DFT results

Formula & Symmetry & lab value & Theory & ΔH_f [eV atom⁻¹] \\
\hline
half-Heusler LuPtBi & F-43m & - & BLYP & -1.0 \\
orthorhombic LuSi & Cmcm, no. 63 & - & r2SCAN+D4 & -0.9 \\
trigonal Pt2Al3 & P-3m1, no. 164 & formation enthalpy -475 kJ/mol (quoted from the de Boer and Pretorius compilations) & MACE-MPA-0 (a learned potential that was trained on PBE), at its own relaxed structure and not DFT's & -1.0 \\
tetragonal TiAu2 & I4/mmm, no. 139 & - & r2SCAN+rVV10 & -0.5 \\